When Ba2HfTiRh2P4 (C222) is calculated with HSE, the isotropic aggregate V_P is 4.303 km s⁻¹, the transverse acoustic velocity v_T in polycrystalline form is 2.167 km s⁻¹ and the Debye temperature Θ_D from the average sound velocity is 261.2 K. We ran GGA-PBEsol on orthorhombic Hf4LiCu (No. 65) and found that its incompressibility is 102 GPa. When GaAl4As5 (Imm2) is calculated with N12, the cell volume per atom is 22.3 Å³/atom. We ran r²SCAN on rhombohedral YPdAg4 (No. 160) (remark: without LO-TO splitting) and found that its ω_max(Γ) is 268 cm-1. When tetragonal Rb2CdO2 (No. 139) is calculated with r²SCAN, the softest optical mode frequency at q = 0 (negative if unstable) is 57.26 cm-1, the isotropic average of the lattice thermal conductivity tensor at 300 K is 2.281 W/m·K, the 300 K lattice thermal conductivity (LTC) transverse to the c axis is 1.780 W/m·K, the c-axis κ_lat at 300 K is 3.284 W/m·K and the average lattice thermal conductivity of the isotopically pure crystal at 300 K is 2.298 W/m·K. When MgZnIn2F6 (Fm-3m) is calculated with DFT-LDA, the cell volume per atom is 12.9 Å³/atom. We ran DFT-LDA on cubic NiSi2 (No. 225) and found that its cell volume per atom is 12.8 Å³/atom. Measurements on it find a volume of 13.17 Å³/atom (diffraction). When Sr6Sb2AsBr3 (C2/m) is calculated with r²SCAN (remark: doubtful), the CBM effective mass is 0.29 m_e.